Calculated properties

We ran GGA-PBEsol on NbVN2 (space group Imm2) and found that its density ρ is 7.450 g/cm³ and its mean distance to the closest neighbouring atom is 2.117 Å.

When a sheet of GeSnS2Se2 (+2.4% uniaxial strain along a shortest lattice vector, other dimensions held) is calculated with DFT-LDA, the conduction-band effective mass is 0.34 m_e.

When WTi2HfS8 (space group P-6m2) is calculated with PBE+D3(BJ), the E_f is -1.21 eV/atom.

When ZrMg2 (space group Fd-3m) (on the lattice of CeMg2) is calculated with GGA-PBEsol, the mean distance to the closest neighbouring atom is 3.177 Å and the mean distance between the zirconium site and the 16 closest atoms is 3.562 Å.

We ran r²SCAN on TiSi2-type RuAl2 and found that its volume per atom is 13.7 A^3/atom.

When a sheet of InSe is calculated with GGA-PBE, the VBM depth below vacuum is 5.95 eV.

When CdMg4O5 (space group I-4m2) (-0.8% biaxial strain in the (001) plane) is calculated with B3LYP, the calculated bandgap energy is 3.74 eV.

We ran GGA-PBEsol on Ti5Al2C3 MAX phase (+1% uniaxial strain along [1-100]) and found that its length of lattice vector a is 3.068 Å, its unit-cell parameter c is 48.09 Å, its density ρ is 4.209 g/cm³, its mean distance to the closest neighbouring atom is 2.244 Å, its shortest center-to-vertex distance in the C coordination polyhedron is 2.059 Å and its maximum first-shell C–neighbour separation r_max is 2.189 Å. When unstrained Ti5Al2C3 (R-3m) is measured, a = 3.064, c = 48.23 Å (powder, X-ray diffraction).

We ran PET-MAD-S 1.6 (machine-learned potential) on TaNb3V2C6 (space group C2/m) (+0.8% uniaxial strain along [010]) and found that its volume per atom is 10.6 A^3/atom.

We ran DFT-LDA on Pt3Se4Te2 (space group C2/m) (at 1 GPa) (remark: doubtful) and found that its electronic density of states near the Fermi level (within about 0.2 eV) is 0.307 states/eV per atom.

We ran GFN1-xTB (tight binding) on fcc titanium and found that its G_Hill is 62.96 GPa, its polycrystalline Young's modulus (Hill) is 166.3 GPa, its elastic modulus C11 is 226.2 GPa, its elastic modulus C12 is 119.1 GPa, its elastic modulus C44 is 70.14 GPa and its ν (Hill average) is 0.321. Measurements on Ti (P63/mmc) find a Poisson's ratio of 0.31 (polycrystal, 298 K). Measurements on Ti (alpha, hcp, P63/mmc) find a shear modulus of 44 GPa (commercially pure). Measurements on Ti (hcp, P63/mmc) find a Young's modulus of 110 GPa.

When SrPbHf2O6 (space group I-42m) is calculated with MACE-MPA-0 (machine-learned potential), the E_f is -3.14 eV/atom.

When a sheet of GST124 (GeSb2Te4) is calculated with SCAN, the calculated bandgap energy is 0.38 eV.

We ran r²SCAN on rock-salt silicon carbide and found that its electronic density of states near the Fermi level (within about 0.2 eV) is 0.111 states/eV per atom and its total energy with respect to the Pmma structure is 323.6 meV/atom.

When stannic oxide (SnO2) (space group C222_1) is calculated with PBE0@PBE, the calculated smallest valence-to-conduction band gap at the same k-point is 4.668 eV. Experiment gives SnO2 (P42/mnm) a band gap of 3.6 eV (300 K, optical).

When Sr2HfTiO6 (space group P4/mmm) (-0.5% uniaxial strain along [100]) is calculated with r²SCAN (remark: doubtful), the harmonic average of the effective mass of holes over crystal directions is 1.243 m_e.